DFT results

- Ni3CuSnP10 (R3m): DFT (PBE) magnetization M 0.00 Bohr magnetons per atom
- GdPtSn2 (P4/mmm): MACE-MPA-0 (machine-learned potential) average volume per atom 22.6 Å^3/atom
- MoReS4 (Cm): DFT (PBE) calculated bandgap energy 0.00 eV
- Fe2CoMn (R3m), -0.5% biaxial strain in the (0001) plane: DFT (PBEsol) (remark: doubtful) average DOS within approximately ±0.2 eV of the Fermi level 1.398 states/eV per atom, mean Fermi velocity ⟨v_F⟩ 2.491 10⁵ m/s, spin polarisation in the vicinity of the Fermi level -4.67 %, maximum atom-resolved spin moment 2.219 Bohr magnetons
- HfZrSi2O8 (C222): DFT (r2SCAN) (remark: doubtful) m_h* (harmonic average over directions) 4.541 m₀
- NaBaZrBiO6 (F-43m): DFT (PBE) average volume per atom 14.8 Å^3/atom
- SiO2 (C2): DFT (r2SCAN) average volume per atom 17.1 Å^3/atom [observed: SiO2 (P3121): volume 12.58 Å³/atom (diffraction)]
- TiPt3S6Se2 (P3m1): GFN1-xTB (tight binding) average volume per atom 17.1 Å^3/atom
- Al2NiCu (Fm-3m): DFT (PBE) mass density 5.783 g/cm^3, average distance from each atom to its closest neighbor 2.542 Å, unit-cell parameter a 5.871 Å, average nearest-neighbor distance at the 12-coordinate Al site 2.673 Å
- cubic SrZrO3 (Pm-3m): RPBE calculated E_g (direct) 3.591 eV
- GeSi5N8 (Pm), -3% biaxial strain in the (001) plane: DFT (PBEsol) unit-cell parameter a 7.448 Å, cell length b 2.851 Å, c lattice constant 7.780 Å, mass density 3.722 g/cm^3, average distance from each atom to its closest neighbor 1.722 Å, shortest center-to-vertex distance in the N coordination polyhedron 1.705 Å
- Cr2SeO4F2 (C2/c): PBE+U magnetization M 0.00 Bohr magnetons per atom
- ordered Cd0.5Zn0.5O (R3m): PET-MAD-S 1.6+D3(BJ) (machine-learned potential) lowest optical phonon frequency at Γ (imaginary shown as negative) 29.96 1/cm
- ordered GaTe0.5Se0.5 (R3m), -1.5% biaxial strain in the (0001) plane, other dimensions held: HSE06@PBE (remark: doubtful: the step to a band edge, which was taken from another method's bands, may not hold here) calculated bandgap energy 0.86 eV [observed: GaTe0.5Se0.5 (alloy, monoclinic, C2/m): band gap 1.8 eV (nanostructure, photoluminescence)]
- Mn3PtTe4 (C2/m), spins ferromagnetic: DFT-LDA enthalpy of formation 0.12 eV per atom
- Sr2Hg2CTe (P-6), at 1 GPa: BLYP average DOS within approximately ±0.4 eV of the Fermi level 0.273 states/eV per atom
- TaRu (P4/mmm), +2% biaxial strain in the (110) plane, other dimensions held: DFT (PBEsol) average DOS within approximately ±0.2 eV of the Fermi level 1.011 states/eV per atom, mean Fermi velocity ⟨v_F⟩ 4.843 10⁵ m/s, energy difference ΔE with respect to the unstrained lattice 20.72 meV/atom, average in-plane stress (σ_xx + σ_yy)/2 (tensile > 0) 10.65 GPa
- PbSi5C3Ge3 (P3m1), at 8 GPa: DFT-LDA calculated bandgap energy 0.00 eV
- SnPb2SiGe4 (Amm2), +1.5% biaxial strain in the (010) plane: DFT (r2SCAN) unit-cell parameter a 4.350 Å, cell length b 8.502 Å, c lattice constant 12.45 Å, mass density 6.141 g/cm^3, average distance from each atom to its closest neighbor 2.575 Å, shortest center-to-vertex distance in the Sn coordination polyhedron 2.639 Å
- PbGeSSe (Pmm2): DFT (PBE) calculated bandgap energy 0.00 eV
- In2GaAl2N5 (R3m): DFT (PBE) m_h* (harmonic average over directions) 0.376 m₀
- Ge2BiSb3Te8 (Cm): vdW-DF2 average volume per atom 38.3 Å^3/atom
- AlBiO4 (P-421m): SevenNet-0 (machine-learned potential) average volume per atom 11.9 Å^3/atom
- Ti2TaNbRu4 (P4/mmm), -1% uniaxial strain along [110]: DFT (r2SCAN) unit-cell parameter a 4.389 Å, c lattice constant 6.267 Å, mass density 10.65 g/cm^3, average distance from each atom to its closest neighbor 2.692 Å, shortest center-to-vertex distance in the Ti coordination polyhedron 2.689 Å, maximum first-shell Ti–neighbour separation r_max 2.704 Å